DFT results

| compound | space group | case | lab value | functional | remark | result |
|---|---|---|---|---|---|---|
| MgHfTa2O8 | P2, #3 | - | - | DFT-PBEsol | - | mean electron mass 1.23 electron masses |
| ordered MnSi0.25Ge0.75 | R3, #146 | under biaxial strain of +1.5% in the (11-20) plane | - | DFT-PBE | - | density of states within about 0.2 eV of the Fermi level 0.527 states/eV per atom; spin polarisation near the Fermi level -13.14 %; largest spin moment on one atom 2.111 μB; energy relative to the unstrained cell 4.418 meV/atom; mean in-plane stress, positive in tension 3.794 GPa |
| InBAsSb | Pmm2 | at 4.5 GPa | - | DFT (r2SCAN) | - | calculated band gap 0.00 eV |
| L10 CoPt | P4/mmm, #123 | spins antiparallel between neighbouring (001) planes | CoPt (P4/mmm): net moment = 1.2 μB/atom | DFT-PBEsol | - | net moment 0.00 μB per atom |
| Hf2Nb2CN3 | R-3m, #166 | - | - | PET-MAD-S 1.6 (machine-learned potential) | - | shear modulus (Hill average) 132.1 GPa; Young's modulus (Hill average) 334.6 GPa; elastic constant C11 402.4 GPa; elastic constant C12 140.0 GPa; elastic constant C13 168.7 GPa; elastic constant C33 391.0 GPa |
| AlGaO3 | Cm | - | - | PBE+D4 | doubtful | hole mass (harmonic mean over directions) 3.130 m_e |
| CuPb4Se4S4 | R3m, #160 | under biaxial strain of -1.2% in the (0001) plane | - | DFT-PBE | - | density of states within about 0.4 eV of the Fermi level 0.525 states/eV per atom; energy relative to the unstrained cell 1.736 meV/atom; mean in-plane stress, positive in tension -0.767 GPa |
| HfTi2NbN4 | P4mm, #99 | - | - | PET-MAD-S 1.6 (machine-learned potential) | - | shear modulus (Hill average) 115.8 GPa; Young's modulus (Hill average) 298.1 GPa; elastic constant C11 407.5 GPa; elastic constant C12 220.3 GPa; elastic constant C13 101.8 GPa; elastic constant C33 445.0 GPa |
| KLaSn2O6 | I-42m, #121 | - | - | DFT-PBE | - | density 6.181 g/cm³; mean distance to the nearest neighbour 2.193 Å; lattice constant a 5.730 Å; lattice constant c 8.368 Å; mean distance from the K site to its 8 nearest neighbours 2.809 Å |
| Mo2Ni | Fm-3m, #225 | - | - | DFT-PBE | - | density of states within about 0.2 eV of the Fermi level 1.324 states/eV per atom |
| HgZnS2 | Cm | +3% uniaxial strain along [010] | - | DFT (r2SCAN) | - | calculated smallest direct gap 0.952 eV |
| diphosphorus triselenide | - | two-dimensional crystal, in-plane uniaxial ε = -1%, ⊥ shortest lattice translation | - | HSEsol | - | calculated band gap 2.64 eV |
| CoVO4 | Cmmm, #65 | under biaxial strain of +1% in the (010) plane | - | DFT-PBEsol | - | longest distance from V to its first shell of neighbours 1.895 Å; strain normal to the (010) plane -0.429 % |
| Bi3SbTe6 | R3m, #160 | - | - | PBE+D3 | - | calculated band gap 0.15 eV |
| MgNiV4O8 | Cc, #9 | - | - | PBE+U | - | lattice constant a 10.41 Å; lattice constant b 6.047 Å; lattice constant c 10.52 Å; β of the conventional cell 108.9 ° |
| Ti8Fe7Al15 | Imm2, #44 | - | - | DFT-PBE | - | largest spin moment on one atom 1.060 μB |